Calculated properties

| Formula | Symmetry | Case | experiment | Theory | Remark | Result |
|---|---|---|---|---|---|---|
| rock-salt titanium carbide | Fm-3m, cubic | - | volume 10.13 Å³/atom (diffraction) | SevenNet-l3i5 (machine-learned potential) | - | mean atomic volume 10.2 Å3/atom |
| H4MgZnO4 | C2/m | - | - | PBE+D3(BJ) | doubtful | directional harmonic mean hole mass ⟨1/m_h*⟩⁻¹ 1.333 m_e |
| Ge4SSe2Te | Pm | - | - | DFT (LDA) | - | calculated lowest direct bandgap 0.589 eV |
| ZrAl2CaO6 | P4/mmm, tetragonal | on the lattice of SrAl2ZrO6 | - | DFT (r2SCAN) | - | average nearest-neighbor distance ⟨d_NN⟩ 1.983 Å; average of the 12 shortest interatomic distances from the Ca site 2.708 Å |
| theta-alumina | - | +2% uniaxial strain along [001] | - | mBJ | - | electron effective mass m* 0.43 m_e |
| CaCNSb | R3m, rhombohedral | at 0.5 GPa | - | DFT (PBE) | - | calculated E_g 0.39 eV |
| NbTaO5 | I4mm, tetragonal | - | - | DFT (LDA) | doubtful: it includes the strain energy of another functional's geometry | heat of formation -2.92 eV atom⁻¹ |
| NbTi3ZrN5 | I4mm, tetragonal | +1.2% biaxial strain in the (001) plane | - | rev-vdW-DF2 | - | mean atomic volume 10.6 Å3/atom |
| Zn2HgCdSe4 | P3m1, trigonal | +2% biaxial strain in the (11-20) plane | - | Stillinger-Weber (force field) | - | mean atomic volume 25.8 Å3/atom |
| ScGe2SbTe5 | P3m1, trigonal | - | - | GLLB-SC | - | electron effective mass m* 0.55 m_e |
| VHfS4 | C2/m, monoclinic | spins alternating (001) planes | - | PBE+D3(BJ) | - | net magnetization 0.00 μ_B/atom |
| NbTaYLaO8 | P2, monoclinic | +1.5% biaxial strain in the (001) plane | - | CHGNet 0.3.0+D3(BJ) (machine-learned potential) | - | mean atomic volume 13.3 Å3/atom |
| MoLiRb2F6 | Fm-3m, cubic | - | - | DFT (PBEsol) | - | ρ 4.501 g/cm³; average nearest-neighbor distance ⟨d_NN⟩ 2.235 Å; a 8.302 Å; average of the 12 shortest interatomic distances from the Rb site 2.935 Å |
| Zn4MgS3Se2 | R3m, rhombohedral | -1.2% uniaxial strain along [1-100] | - | AM05 | - | calculated E_g 1.61 eV |
| CoCrS2I2 | - | sheet, on the lattice of CoCrS2Br2 | - | optB88-vdW | - | work function 5.24 eV |
| SrCaO4 | I422, tetragonal | -1.5% uniaxial strain along [001] | - | DFT (PBEsol) | - | mean atomic volume 12.2 Å3/atom |
| HfZr2TiO8 | Amm2 | at 12 GPa | - | MACE-MPA-0 (machine-learned potential) | - | mean atomic volume 10.6 Å3/atom |
| Cd6S5Se | P-4m2 | - | - | DFT (PBEsol) | - | electron effective mass m* 0.10 m_e |
| titanium ditelluride | - | freestanding sheet | - | hybrid DFT (HSE06) | doubtful: this k-mesh is coarse for a metal | work function 4.82 eV |
| Li5NCl2 | R-3m, rhombohedral | - | - | PBEsol+D3(BJ) | - | mean atomic volume 12.5 Å3/atom |
| Pb2TeS | Ima2 | on the lattice of Hg2TeS | - | DFT (PBEsol) | - | average nearest-neighbor distance ⟨d_NN⟩ 2.906 Å; average of the 2 shortest interatomic distances from the Pb site 2.852 Å |
| tantalum disulfide | - | freestanding sheet | - | SevenNet-0 (machine-learned potential) | without LO-TO splitting | highest phonon wavenumber at q = 0 (without LO–TO splitting) 348 cm⁻¹ |
| AlGaO3 | Cm, monoclinic | -1.5% biaxial strain in the (100) plane | - | DFT (PBEsol) | - | distance from Ga to its farthest first-shell neighbor 2.059 Å; (100) out-of-plane strain 1.791 % |
| Zn2CdPtSc2 | Amm2, orthorhombic | +2.4% shear strain between [100] and [010] | - | DFT (PBEsol) | - | density of states within about 0.4 eV of the Fermi energy 0.745 states/eV per atom; strain energy 1.507 meV per atom; τ 1.209 GPa |